Calculated properties

ZrSiO4 (space group P63mc), +3% biaxial strain in the (0001) plane by rigid-ion Morse (force field) => atomic volume 25 Å^3/atom [experimental value: unstrained ZrSiO4 (I41/amd): volume = 10.95 Å³/atom (diffraction)]
Ba2PdO3 (space group Immm) by PBEsol => atomic volume 17 Å^3/atom [experimental value: volume = 17.39 Å³/atom (diffraction)]
Na2ScFeF7 (space group Imma) by PBE+U => atomic volume 14 Å^3/atom
ordered Cd0.75Zn0.25Te (space group Cm), biaxial ε_∥ = +1.5%, (001) plane by bond-order (force field) => atomic volume 33 Å^3/atom